HSE06+D3 gives CuNb2HS4 (No. 51) a mean atomic volume of 15 Å3/atom. HSEsol gives CsLiZrS3 (No. 63) a mean atomic volume of 24 Å3/atom. r2SCAN predicts that ordered Mg0.75Hg0.25As4 (No. 5) has a mean atomic volume of 24 Å3/atom. r²SCAN+rVV10 gives BaPr3Cu4 (No. 166) a mean atomic volume of 27 Å3/atom. r²SCAN+rVV10 predicts that AlH2SICl2 (No. 4) has a mean atomic volume of 24 Å3/atom. r2SCAN predicts that TaVSi (Pnma) has a mean atomic volume of 14 Å3/atom. r2SCAN gives Y3RuO6 (No. 148) a mean atomic volume of 13 Å3/atom. r²SCAN+rVV10 predicts that Ba3ZrS5 (No. 123) has a mean atomic volume of 30 Å3/atom. r²SCANh gives tetragonal lead(II) tungstate a mean atomic volume of 15 Å3/atom. In experiments on it, the volume is 14.91 Å³/atom (diffraction). r²SCAN+rVV10 gives Cs3P7 (No. 146) a mean atomic volume of 35 Å3/atom. r2SCAN predicts that Rb3Au3Zn4 (No. 164) has a mean atomic volume of 30 Å3/atom. HSE06 gives chalcopyrite InAlAs2 (I-42d) a mean atomic volume of 25 Å3/atom. r²SCAN+U predicts that CuHg3O4 (C2/c) has a mean atomic volume of 16 Å3/atom. r²SCAN+rVV10 gives AuIn4Te2 (No. 164) a mean atomic volume of 28 Å3/atom. HSE06 predicts that GeO2 (Pmn21) has a mean atomic volume of 10 Å3/atom. Experimentally, GeO2 (P42/mnm) has a volume of 9.21 Å³/atom (diffraction). r2SCAN predicts that Se2S (No. 14) has a mean atomic volume of 30 Å3/atom. r2SCAN predicts that WAl3 (P63/mmc) has a mean atomic volume of 15 Å3/atom. r2SCAN predicts that DyCoZn2 (R-3m) has a mean atomic volume of 17 Å3/atom. r²SCAN+rVV10 predicts that CdBe2Te3 (Cc) has a mean atomic volume of 26 Å3/atom. r²SCAN+U gives Cu2ZnO4 (No. 141) a mean atomic volume of 11 Å3/atom. r2SCAN gives NbMoCN (Pmm2) a mean atomic volume of 11 Å3/atom. r2SCAN gives LuCuZnAsP (No. 156) a mean atomic volume of 18 Å3/atom. r²SCAN+rVV10 gives CsKSn2S3 (No. 155) a mean atomic volume of 36 Å3/atom. r2SCAN predicts that ordered PbHf0.75Ti0.25O3 (No. 8) has a mean atomic volume of 14 Å3/atom. r²SCAN+rVV10 gives Ca2AlGeO6 (Fm-3m) a mean atomic volume of 10 Å3/atom. r2SCAN gives AuInSiTe4 (No. 16) a mean atomic volume of 33 Å3/atom. r2SCAN predicts that MgTiN2 (No. 227) has a mean atomic volume of 10 Å3/atom. r2SCAN gives ZnAlGeN3 (No. 20) a mean atomic volume of 11 Å3/atom. r²SCAN+D4 predicts that Bi2AlTe3 (No. 164) has a mean atomic volume of 35 Å3/atom. r²SCAN+rVV10 predicts that CsYHf2Te6 (No. 36) has a mean atomic volume of 42 Å3/atom. r2SCAN predicts that WB (P-6m2) has a mean atomic volume of 11 Å3/atom. Experimentally, WB (I41/amd) has a volume of 10.27 Å³/atom (diffraction). r2SCAN gives Ni2InGa (Pmm2) (no spin) a mean atomic volume of 15 Å3/atom.